First-principles data

Pt3TeSOSe3 [No. 8] by r2SCAN+rVV10 → volume 20 Å³ per atom
AlYO3 perovskite by PBEsol → volume 10 Å³ per atom [experimental value: AlYO3 (P63/mmc): volume = 12.34 Å³/atom (diffraction)]
Cs2SrMnI5Br [I4mm] by PBEsol → volume 42 Å³ per atom
PdB2O4 [No. 15] by r2SCAN+rVV10 → volume 9 Å³ per atom [experimental value: PdB2O4 (I-42d): volume = 9.24 Å³/atom (diffraction)]
TlNaTe2 [No. 187] by PET-OMAD-S (machine-learned potential) → volume 34 Å³ per atom
Sn3Si4Ge7 [No. 160] by LDA → volume 23 Å³ per atom
Zn3MgSe2Te2 [No. 156], at 8 GPa by MS2 → volume 23 Å³ per atom
PbCdGeO4 [No. 26] by PBEsol → volume 14 Å³ per atom
Co2AlTi [No. 123] by r2SCAN → volume 12 Å³ per atom
Nb2BaO6 [No. 12] by HISS → volume 15 Å³ per atom [experimental value: Nb2BaO6 (P21/c): volume = 13.86 Å³/atom (diffraction)]
Hf2SiGeO8 [I-4m2] by r2SCAN → volume 11 Å³ per atom
SnGeBi2Te5 [No. 160], +1.6% axial strain in the [1-100] direction by rVV10 → volume 35 Å³ per atom